Computed values

When unstrained BaZrO3 (cubic perovskite, Pm-3m) is measured, the smallest direct gap is 4.89 eV (UV-visible transmittance). When cubic barium zirconate [Pm-3m] (under uniaxial strain of -2.4% in the [110] direction, other dimensions fixed) is calculated with HSE06@PBE, the calculated smallest direct gap is 5.151 eV.
When CdZnSnO4 [Imma] (under uniaxial strain of -1.5% in the [100] direction) is calculated with HSE06@PBE, the calculated smallest direct gap is 2.072 eV.